First-principles data

[r2SCAN] Zr3TiO8 (P1): dn_avg/dP = 0.87 10⁻³ per GPa, maximum stress-optic coefficient = 7.80 per TPa, largest longitudinal-mode acousto-optic figure of merit = 1.21 10⁻¹⁵ s³/kg, Brillouin figure (n⁷p²/ρv)_max = 140.4 10⁻⁹ m² s/kg
[r2SCAN+rVV10] Li2ZnSiS4 (Pc, monoclinic), without spin polarization: crystal density = 2.55 g/cm³, cohesive energy (E_coh) = 3.92 eV per atom
[r2SCAN] Ni3Ge (I4/mmm, tetragonal), (110)-oriented surface, without spin polarization: electron work function = 4.74 eV
[PBEsol] MgW2O6 (P21/c): magnetization M = 0.00 μB per atom
[r2SCAN's bands fitted to HSE06's (with spin-orbit coupling)] AgCdInS3 (Cm, monoclinic): input bandgap (HSE06+SOC) = 1.25 eV
[r2SCAN+rVV10] Al3AsSe2S (Cm, monoclinic), (101)-oriented surface: surface energy γ = 0.72 J m⁻²
[r2SCAN+U] MoO3 (molybdic anhydride) (Cc, monoclinic): volume = 13.5 Å³ per atom [expt.: MoO3 (Pnma): volume 12.68 Å³/atom (293 K, diffraction)]
[r2SCAN] KBa3VAs4 (P-43n, cubic): formation energy from the elements = -1.08 eV per atom
[r2SCAN] Cs4CuCdSnAs (P21/m, monoclinic): rigidity modulus = 4.6 GPa, Young's modulus E = 12.3 GPa
[Boltzmann equation in PET-MAD, on a structure that the potential relaxed and DFT didn't] ordered MgSe0.6S0.4 (P-1, triclinic), temperature: 300: 4-phonon scattering normalised by total scattering for heat-transporting modes at room temperature (phonon Boltzmann equation, MLFF) = 7.1 %, κ-weighted median phonon MFP (MLIP, BTE, 300 K) = 23.5 nm, aa component of the lattice thermal conductivity tensor at room temperature (phonon Boltzmann equation, ML interatomic potential) = 2.76 W/(m·K), κ_lat along the b axis at room temperature from the phonon Boltzmann equation with a machine-learned potential = 2.96 W/(m·K), phonon thermal conductivity along the c axis at room temperature from the BTE with an ML potential = 3.12 W/(m·K)
[r2SCAN] MnNb3Se6 (P6322, hexagonal): formation energy from the elements = -1.05 eV per atom
[r2SCAN] YAlTe2Cl2 (P2/c, monoclinic): formation energy from the elements = -1.62 eV per atom
[r2SCAN+rVV10] LiScAl2 (P4/mmm, tetragonal), (211)-oriented surface: surface energy γ = 1.44 J m⁻²
[r2SCAN] TlIr3Sb2Te6 (C2/m, monoclinic): bulk modulus K = 58 GPa
[HSE06] CoOs2P6 (P-1, triclinic), wavelength: 248: HSE06 refractive index at 248 nm = 3.82, birefringence Δn (λ = 248 nm, HSE06 bands) = 0.353
[Boltzmann equation in r2SCAN] CeHf7O16 (P1, triclinic), temperature: 300: mean phonon thermal conductivity at room temperature calculated with the r2SCAN functional = 5.8 W/(m·K), 300 K lattice thermal conductivity (LTC) in the lowest-κ direction from r2SCAN Boltzmann transport calculations = 5.05 W/(m·K), ratio of maximum to minimum directional lattice thermal conductivity at room temperature from the Boltzmann transport equation with the r2SCAN functional = 1.25, mean relative phonon linewidth at room temperature (BTE, r2SCAN) = 1.87 %, wave-like tunneling fraction of the lattice thermal conductivity at room temperature from the Boltzmann transport equation with r2SCAN = 10.58 %
[r2SCAN] YInSiO4 (Pnma): computed Kane energy E_P of the lowest direct interband transition = 1.50 eV
[r2SCAN+U] Cs4AgNi2AuO8 (Cm, monoclinic): formation energy from the elements = -1.07 eV per atom
[HSE06] GdYCu2O4 (R-3m, rhombohedral), temperature: 300: fractional four-phonon scattering rate Γ_4/Γ_tot of heat-carrying phonons at room temperature from the HSE06 Boltzmann transport equation (BTE) = 9.7 %, cutoff MFP giving half of the total lattice thermal conductivity at room temperature by the BTE with the HSE06 hybrid functional = 271.4 nm
[r2SCAN] PdS (palladium monosulfide) (P63/mmc, hexagonal): crystal density = 7.08 g/cm³, decomposition energy ΔE_d (compound minus competing phases) = 222 meV/atom, cohesive energy (E_coh) = 3.77 eV per atom, total DOS at the Fermi energy = 0.44 per eV per atom [expt.: PdS (P42/m): density 6.6 g/cm³ (298 K), cohesive energy 3.8 eV per atom]
[r2SCAN] ordered ScGa0.5Al2.5 (I4/mmm, tetragonal), spin-orbit: if heavy: r2SCAN electron-phonon resistivity at room temperature in the lowest-resistivity direction, including any SOC correction = 7.32 μΩ-cm, maximum-to-minimum directional resistivity ratio from r2SCAN with any spin-orbit coupling correction = 1.05, ρ_ph(77 K) from Ziman's resistivity formula = 0.66 μΩ-cm, relative increase in electron-phonon resistivity with temperature at room temperature in r²SCAN (spin-orbit correction included, if any) = 0.402 % per K, Drude relaxation time at room temperature (r2SCAN, with any spin-orbit correction) = 20.2 fs, bare plasma frequency from the r2SCAN functional, after any correction for spin-orbit effects = 5.67 eV
[r2SCAN] MnAu (P4/mmm, tetragonal): volume = 16.5 Å³ per atom
[r2SCAN] BeGaAlO4 (Pnma), (100) surface: ionisation energy = 6.24 eV
[Boltzmann equation in r2SCAN+rVV10] Cs3SbTe4 (Pnma, orthorhombic), temperature: 300: average κ_lat (r2SCAN+vdW, 300 K) = 0.24 W/(m·K), 300 K lattice thermal conductivity (LTC) in the lowest-κ direction from r2SCAN Boltzmann transport calculations = 0.20 W/(m·K), ratio of maximum to minimum directional lattice thermal conductivity at room temperature from the Boltzmann transport equation with the r2SCAN functional = 1.37, mean relative phonon linewidth at room temperature (BTE, r2SCAN) = 6.56 %, wave-like tunneling fraction of the lattice thermal conductivity at room temperature from the Boltzmann transport equation with r2SCAN = 48.12 %